DFT results

formula; space group; system; functional; result; measured
RuLi₂Cs₄P₄; P-42m; -; DFT (r2SCAN); "largest atomic moment 0.82 μB; magnetisation 0.00 T; lead of parallel spins over the best other order -65 meV per magnetic atom"; -
RhScF₆; R-3; -; DFT (r2SCAN); bulk modulus 27 GPa; -
NdRbSe₂; R-3m; -; DFT (PBE); energy of formation -1.74 eV per atom; -
BaAg₂SiS₄; I-42m; -; hybrid DFT (HSE06); "calculated least direct gap 2.62 eV; density 4.54 g/cm³; energy above competing phases -42 meV/atom"; smallest direct gap = 2.7 eV (powder, diffuse reflectance)
PdGa5; I4/mcm; -; DFT (r2SCAN); "density 7.36 g/cm³; energy above competing phases 12 meV/atom; cohesive energy 3.27 eV/atom; states at Fermi level 0.20 per eV per atom"; -
BaNi₂As₂O₈; R-3; -; r2SCAN+U; "density 5.26 g/cm³; energy above competing phases -31 meV/atom"; -
TaYSr₂O₆; Fm-3m; -; r2SCANh; calculated band gap 4.91 eV; TaYSr2O6 (P21/c): band gap = 4.7 eV (powder, diffuse reflectance)
Cu₃TeS₃Br; R3m; -; r2SCAN+rVV10; "density 5.07 g/cm³; energy above competing phases 44 meV/atom; cohesive energy 3.43 eV/atom"; -
NaKO; C2/m; -; DFT (r2SCAN); "density 2.43 g/cm³; cohesive energy 2.80 eV/atom"; -
RhNa₃H₄; I4/mmm; -; DFT (r2SCAN); volume 11.9 Å³ per atom; -
KAsO₃; Pbcm; -; DFT (r2SCAN); energy of formation -1.66 eV per atom; -
FeNa₂IO₆; P2₁/c; -; hybrid DFT (HSE06); energy of formation -1.12 eV per atom; -
CuKO₂; Cmcm; without spin polarization; DFT (r2SCAN); energy of formation -1.16 eV per atom; -
Ba2SrSnN; Imma; -; r2SCAN+rVV10; "density 5.20 g/cm³; cohesive energy 3.68 eV/atom; states at Fermi level 0.719 per eV per atom"; -
Cu₂Sr₂O₅; Pmma; -; DFT (PBEsol); net moment 0.00 μB per atom; -
CeRhPt2; P4/mmm; -; DFT (r2SCAN); volume 17.3 Å³ per atom; -
Cs₂MgFeC₆N₆; Fm-3m; -; DFT (r2SCAN); net moment 0.00 μB per atom; -
Pb₂Mg₂LaK; P4/nmm; without spin polarization; DFT (r2SCAN); calculated band gap 0.00 eV; -
CuFeGeO4; Imma; -; r2SCAN+rVV10; "density 5.86 g/cm³; energy above competing phases 111 meV/atom; cohesive energy 4.94 eV/atom; states at Fermi level 0.36 per eV per atom"; -
LuCs₂O₂F; Cmcm; -; HSEsol; volume 21.9 Å³ per atom; -
Al₂GeO₅; C2/c; -; DFT (r2SCAN); "shear modulus 138 GPa; Young's modulus 347 GPa"; -
TaCsF₆; Fm-3m; -; G0W0@r2SCAN; "least direct gap by G0W0 from r2SCAN 11.85 eV; excess of the least direct gap over the band gap by G0W0 from r2SCAN 0.00 eV"; -
HgZn2WN4; Pmn21; -; DFT (r2SCAN); energy of formation -0.12 eV per atom; -
TaScB₄; P6/mmm; -; DFT (r2SCAN); volume 9.4 Å³ per atom; -
BaLiPO₄; P31c; -; hybrid DFT (HSE06); calculated band gap 6.37 eV; -
KFe3O4; I-42d; -; r2SCAN+U; net moment 0.00 μB per atom; -
Co4ZnSi3; R3; -; DFT (r2SCAN); volume 11.0 Å³ per atom; -
ScSrLiF₆; P-31c; -; DFT (r2SCAN); energy of formation -4.00 eV per atom; -
Co₃Sr₃O₈; P-3; -; DFT (r2SCAN); energy of formation -2.02 eV per atom; -
TmLiO₂; I4₁/amd; -; DFT (r2SCAN); "density 7.19 g/cm³; energy above competing phases 9 meV/atom"; -
K3Zn(NO3)Cl4; Pnma; -; r2SCAN+rVV10; bulk modulus 20 GPa; -
Fe₆Na₅Ge₂As₄; Cmm2; -; DFT (r2SCAN); "density 4.42 g/cm³; cohesive energy 3.32 eV/atom; states at Fermi level 0.379 per eV per atom"; -